trigonal ordered ZnS$_{0.5}$Se$_{0.5}$ (space group P3m1, trigonal) by GW (G0W0@PBE) -> computed E$_{gap}$ 2.43 eV
B2 AuLu by PBEsol -> crystal density 14.66 g/cm3, nearest-neighbor distance averaged over all atoms 3.014 Å, lattice parameter along the a axis 3.480 Å, average of the 8 shortest interatomic distances from the Lu site 3.014 Å [experiment: a = 3.495 Å (CsCl type, 298 K)]
Sc3Zn2CdGa3O12 (space group Cm) by PET-OMAD-S (machine-learned potential) -> atomic volume 11.5 Å³/atom
tetragonal GaBaLiP$_2$ (space group I-4m2, tetragonal), +2% uniaxial strain along [001] by GLLB-SC -> computed minimum direct energy gap 1.810 eV
tetragonal CoPtB$_2$ (space group I-4m2, tetragonal) by PBE -> D(E) averaged from about 0.2 eV below to about 0.2 eV above E$_F$ 0.280 states/eV per atom
rhombohedral NaKSb$_2$O$_6$ (space group R3, rhombohedral) by PBE -> crystal density 4.378 g/cm3, nearest-neighbor distance averaged over all atoms 2.115 Å, lattice parameter along the a axis 5.452 Å, lattice constant c 17.75 Å
TlSe (space group P63/mmc), +1% biaxial strain in the (0001) plane, other dimensions held by r2SCAN -> D(E) averaged from about 0.2 eV below to about 0.2 eV above E$_F$ 0.523 states/eV per atom, ⟨v$_F$⟩ 5.594 10⁵ m/s, energy relative to the unstrained structure 1.546 meV atom⁻¹, mean in-plane stress σ$_∥$ (positive = tensile) 0.603 GPa
K8Te3Se (space group Pm-3m) by MACE-MPA-0+D3(BJ) (machine-learned potential) -> atomic volume 41.6 Å³/atom
monoclinic ordered Sn$_{0.25}$Ge$_{0.75}$O$_2$ (space group C2/m, monoclinic), -1% biaxial strain in the (001) plane by PBE0@PBE -> computed E$_{gap}$ 3.51 eV
monoclinic Ni$_2$CoRuSi$_8$ (space group P2/m, monoclinic), +2.4% biaxial strain in the (001) plane by PBE -> atomic volume 14.1 Å³/atom
orthorhombic Si$_2$Al$_3$ (space group Immm, orthorhombic) by SevenNet-0 (machine-learned potential) (remark: doubtful: it relaxed to a cell whose proportions differ from the given one's by over 8%) -> atomic volume 15.8 Å³/atom
trigonal MoTiC (space group P31m, trigonal) by PBEsol -> crystal density 7.021 g/cm3, nearest-neighbor distance averaged over all atoms 2.094 Å, lattice parameter along the a axis 5.177 Å, lattice constant c 4.763 Å, average of the 3 shortest interatomic distances from the Ti site 2.096 Å
Pb2ZrSnO6 (space group I4mm) by MACE-MPA-0 (machine-learned potential) -> atomic volume 14.7 Å³/atom
cubic TaAlBa$_2$O$_6$ (space group Fm-3m, cubic) by PBE -> atomic volume 12.9 Å³/atom
tetragonal SnGe$_2$Te$_3$ (space group I4/mmm, tetragonal), at 1.5 GPa by PBEsol -> lattice parameter along the a axis 4.235 Å, lattice constant c 17.90 Å, crystal density 6.688 g/cm3, nearest-neighbor distance averaged over all atoms 2.917 Å, shortest Te–neighbor distance in the first coordination shell 2.878 Å, maximum first-shell bond length around tellurium 3.071 Å
CuI-V by PET-OMat-S+D3(BJ) (machine-learned potential) -> atomic volume 24.6 Å³/atom [experiment: CuI (F-43m): volume 29.08 Å³/atom (diffraction)]
rhombohedral FeBiO$_3$ (space group R3c, rhombohedral), spins alternating (0001) planes by r2SCAN -> net spin moment 0.00 μB/atom [experiment: FeBiO3 (perovskite): saturation moment per atom 0.01 μB (in a saturating field, 5 K, weak ferromagnetism of canted antiferromagnet, epitaxial film, SQUID magnetometry)]
TiSiN2O (space group Cc) by PBEsol (remark: doubtful) -> CBM effective mass 4.46 m_0
rhombohedral Cu$_3$NaOS (space group R3m, rhombohedral) by PBE -> ΔH$_f$ -0.52 eV per atom
Ni4B3 (space group C2/c), +1% biaxial strain in the (001) plane by PBE -> D(E) averaged from about 0.4 eV below to about 0.4 eV above E$_F$ 0.424 states/eV per atom, energy relative to the unstrained structure 2.338 meV atom⁻¹, mean in-plane stress σ$_∥$ (positive = tensile) 3.951 GPa
cubic HgAg$_2$Si (space group F-43m, cubic) by PET-MAD-S 1.6 (machine-learned potential) -> ΔH$_f$ 0.42 eV per atom
Sn2TeSSe2, two-dimensional structure by PBE (remark: doubtful) -> work function Φ 5.07 eV
θ-Al$_2$O$_3$, +0.8% uniaxial strain along [010] by LDA -> harmonic mean of the directional hole effective masses 4.088 m_0, energy relative to the unstrained structure 0.589 meV atom⁻¹, σ$_{uniaxial}$ (tensile > 0) 2.817 GPa
γ-Sn$_3$N$_4$, at 9 GPa by LDA (remark: doubtful) -> harmonic mean of the directional hole effective masses 0.807 m_0
rhombohedral ordered InSe$_{0.75}$S$_{0.25}$ (space group R3m, rhombohedral), -2.4% biaxial strain in the (0001) plane, other dimensions held by PBE+D3(BJ) -> computed E$_{gap}$ 0.56 eV
ordered W$_{0.5}$Mo$_{0.5}$S$_2$, two-dimensional structure, +2% uniaxial strain in its plane, at right angles to a shortest lattice vector by Stillinger-Weber (force field) -> energy relative to the unstrained structure 3.819 meV atom⁻¹, uniaxial stress (tension positive) 2.134 N/m
monoclinic WTaSi$_4$ (space group C2/m, monoclinic) by PBE -> D(E) averaged from about 0.2 eV below to about 0.2 eV above E$_F$ 0.240 states/eV per atom
trigonal Al$_3$ScO$_6$ (space group P-3m1, trigonal), at 12 GPa by PBE -> volumetric strain -5.196 %
rhombohedral InSc$_3$O$_6$ (space group R3, rhombohedral) by RPBE -> computed E$_{gap}$ 3.66 eV
hexagonal IrRu (space group P-6m2, hexagonal) by MACE-MPA-0 (machine-learned potential) -> atomic volume 14.1 Å³/atom
trigonal Zn$_2$CdS$_3$ (space group P3m1, trigonal), +1.2% biaxial strain in the (0001) plane by PBE0 -> computed minimum direct energy gap 3.114 eV
monoclinic CrMoW$_2$N$_4$ (space group Cm, monoclinic), +0.75% biaxial strain in the (100) plane by PET-OMat-S (machine-learned potential) -> atomic volume 9.8 Å³/atom